When ScAlN2 (Pm) is calculated with DFT-r2SCAN, the cell parameter a is 5.259 Å, the b lattice parameter is 3.034 Å and the lattice parameter c is 7.407 Å.

When Sc replacing Hf in monoclinic CaY2HfAs4 (P2/m) (1 of 4 replaced) is calculated with DFT-PBEsol, the substitution energy is -0.29 eV.

We ran DFT-HSE06 on tetragonal AuCuIn (I4/mmm) and found that its calculated Eg is 0.00 eV.

When a neutral N vacancy (next to 2 Ti and 4 Zr) in tetragonal ZrTi2N3 (I4/mmm) (30-atom supercell) is calculated with DFT-r2SCAN, the mean outward displacement of first-shell atoms from the defect site is 0.027 Å and the maximum displacement of a host atom from its unrelaxed position is 0.056 Å.

When Al substituting for Mg (site 3 of 3) in Mg3Cd2Zn2O7 (Cm) (1 in 9) is calculated with DFT-r2SCAN, the cell parameter a is 10.95 Å, the b lattice parameter is 3.300 Å, the lattice parameter c is 10.04 Å, the mean dopant-site bond length (CN = 4) is 1.801 Å and the relative change in volume per atom is -0.328 %.

When a (100)-oriented surface of orthorhombic Hf2Nb2CN2 (Imm2) (thickness t = 11.0 Å) is calculated with r2SCAN+SOC (remark: doubtful: it includes the strain energy of another functional's geometry), the surface energy σ is 1.74 J m⁻².

We ran HSEsol+SOC on the (11-20) surface of Ba2AuP (R-3m) (9.3 Å film) and found that its valence band maximum below the vacuum level is 3.47 eV.

We ran DFT-PBEsol on a (010)-oriented surface of orthorhombic InGa2N2As (Imm2) (thickness t = 5.4 Å) and found that its electron work function is 4.21 eV.

We ran PET-OMat-S+D3(BJ) (machine-learned potential) on a neutral Sn vacancy in WSnS4 (P-3m1) (48-atom cell, from the pure elements) and found that its E_form is 3.38 eV.

When a (100)-oriented surface of orthorhombic strontium trisulfide (Aea2) (thickness t = 10.1 Å) is calculated with rSCAN (remark: doubtful: it includes the strain energy of another functional's geometry), the surface energy σ is 0.33 J m⁻².

When a neutral Te vacancy in monoclinic Pt2Se3Te (P2/m) (pure-element reservoirs, 24-atom supercell) is calculated with rVV10, the E_form is 1.72 eV.

We ran DFT-PBEsol on Al replacing Sn (site 1 of 4) in trigonal SnSiGe2 (P3m1) (1 of 12 replaced) and found that its substitution energy is -0.25 eV.

We ran DFT-r2SCAN on a (001)-oriented surface of tetragonal TiPd4Ni3Ge4 (P-42m) (thickness t = 19.2 Å) (remark: doubtful) and found that its electron work function is 4.62 eV.

When Bi substituting for Ge in SrCu2GeSe4 (Ama2) (1 in 4) is calculated with PET-OMat-S (machine-learned potential), the substitution energy is 0.89 eV.

When tetragonal Mn4AlZn3 (I4/mmm) is calculated with DFT-PBEsol, the cell volume per atom is 12.7 Å3/atom.

When Zr replacing Lu in cubic lutetium polonide (Fm-3m) (1 of 16 replaced) is calculated with DFT-PBEsol, the DOS near EF (about ±0.4 eV) is 0.725 states/eV per atom.

When tetragonal SrRh2SiGe (I4mm) is calculated with DFT-r2SCAN, the DOS near EF (about ±0.4 eV) is 0.320 states/eV per atom.

We ran DFT-HSE06 on ScTaCo2Bi2 (Pmn21) and found that its enthalpy of formation is -0.19 eV/atom.

When tetragonal TiNiGe2 (P4/nmm) is calculated with DFT-r2SCAN, the calculated Eg is 0.00 eV.

When LaVO3 (Pnma) is calculated with DFT-r2SCAN (remark: not the ground state), the cell volume per atom is 12.1 Å3/atom. In the lab, it shows a volume of 12.08 Å³/atom (diffraction).

When Zr replacing Nb in monoclinic HfNbCuSi2 (C2/m) (1 of 6 replaced) is calculated with SOGGA, the DOS near EF (about ±0.4 eV) is 0.311 states/eV per atom.

When monoclinic MgCd4BeS3Te3 (Cm) is calculated with DFT-HSE06, the calculated Eg is 1.83 eV.

We ran optB88-vdW on As substituting for P in LiBaPO4 (Cc) (1 in 6) and found that its calculated widest band gap in the vicinity of the Fermi level is 4.541 eV and its calculated occupied-unoccupied gap is 4.541 eV.

We ran TASK on the (11-20) surface of NaO (P63/mmc) (3.7 Å film) (remark: doubtful: the result may have an error that comes from the set-up or the analysis) and found that its calculated Eg is 1.79 eV.

When In replacing Ge (site 2 of 8) in monoclinic Co3Ni5Ge8 (Pm) (1 of 16 replaced) is calculated with DFT-HSE06, the substitution energy is 1.13 eV.

When beta-indium(II) selenide is calculated with DFT (LDA), the cell volume per atom is 27.9 Å3/atom.

When tetragonal ErTiSi (P4/nmm) is calculated with PBEsol+DMFT, the maximum long-time d-shell magnetic moment in the paramagnetic phase is 0.295 Bohr magnetons, the largest instantaneous d-shell magnetic moment is 1.654 Bohr magnetons and the effective mass enhancement is 1.203.

When Ta replacing Al in monoclinic aluminum orthoniobate (C2/m) (1 of 6 replaced) is calculated with OFR2, the calculated widest band gap in the vicinity of the Fermi level is 3.143 eV and the calculated occupied-unoccupied gap is 0.337 eV.

We ran r2SCAN+D3(BJ)-ATM on a (100)-oriented surface of K2NiF4-type Ba2ZrO4 (thickness t = 8.3 Å) and found that its electron affinity (EA) is 0.68 eV.

When Pb replacing In in orthorhombic La3InO6 (Cmc2_1) (1 of 4 replaced) is calculated with DFT-HSE06, the cell parameter a is 9.459 Å, the b lattice parameter is 11.90 Å, the lattice parameter c is 5.857 Å, the mean dopant-site bond length (CN = 4) is 2.200 Å and the relative change in volume per atom is 0.829 %.

We ran DFT-PBEsol on a (0001)-oriented surface of rhombohedral FeCuO3 (R-3) (thickness t = 13.6 Å) (remark: not the ground state) and found that its maximum atom-resolved spin moment is 1.880 Bohr magnetons.

When an ultrathin sheet of rhombohedral titanium(IV) telluride (R-3m) (number of layers: 2) is calculated with rVV10, the cleavage energy is 0.43 J m⁻².